## Cs2Se2 (Pbam, No. 55), gap: HSE06, wavelength: 480, thickness: 500
r2SCAN+rVV10 results
calculated Kane parameter E_p for the transition across the lowest direct bandgap: 0.00 eV

## Ca4LaO(BO3)3 (Cm)
GGA-PBE results
enthalpy of formation: -2.98 eV per atom

## CsFeP2Zn (P2_1/c, No. 14)
GGA-PBE results
mass density: 4.51 g/cm3
energy relative to competing phases: 127 meV atom⁻¹
cohesive energy E_c: 3.11 eV per atom

## BBa2C3N3 (Cm, No. 8)
r²SCAN results
enthalpy of formation: -0.47 eV per atom

## Na2O2Zn (P2_1/c, No. 14)
r²SCAN results
mass density: 3.68 g/cm3
energy relative to competing phases: -4 meV atom⁻¹
cohesive energy E_c: 3.40 eV per atom

## LaThO2N (P3m1)
DD-r2SCANH with spin-orbit coupling results
calculated energy gap: 3.80 eV

## dilithium telluride (P4/nmm, No. 129)
GGA-PBE results
mass density: 3.64 g/cm3
energy relative to competing phases: 55 meV atom⁻¹
cohesive energy E_c: 2.87 eV per atom
experimental value: Li2Te (Fm-3m): cohesive energy 2.97 eV per atom (heats of formation); Li2Te (fluorite, Fm-3m): density 3.39 g/cm³ (X-ray)

## chromium disilicide (Fddd, No. 70)
GGA-PBE results
bulk modulus B_0: 196 GPa
experimental value: CrSi2 (P6222): bulk modulus 172 GPa (single crystal)

## AgCl6Tc (P-1, No. 2)
r2SCAN+rVV10 results
max. atomic moment: 1.65 μB
magnetisation μ_0M: 0.13 T
magnitude of the spin polarisation of the Fermi-level density of states: 100 %
energy by which FM order is favored over the best competing order: 12.8 meV per magnetic atom

## Ir2PbSe3 (P2_1, No. 4)
r2SCAN+rVV10 results
calculated energy gap: 0.00 eV

## beta-magnesium silver antimonide
r²SCAN results
calculated energy gap: 0.00 eV
experimental value: MgAgSb (I-4c2): band gap 0.16 eV (estimate from experiment)

## CaHfN5Ta2 (Cmcm, No. 63), non-spin-polarized
GGA-PBE results
bulk modulus B_0: 205 GPa

## KS2U (R-3m, No. 166)
r2SCAN+rVV10 results
average volume per atom: 26.5 A^3/atom

## NiO2Pd (R-3m, No. 166)
GGA-PBE results
net magnetization: 0.00 μ_B/atom

## Cr3Mn3O8 (C2/m, No. 12)
r2SCAN+U results
calculated energy gap: 0.98 eV

## BaPtAs (P213)
r²SCAN results
mass density: 8.75 g/cm3
cohesive energy E_c: 4.69 eV per atom
Fermi-level density of states: 0.28 per eV per atom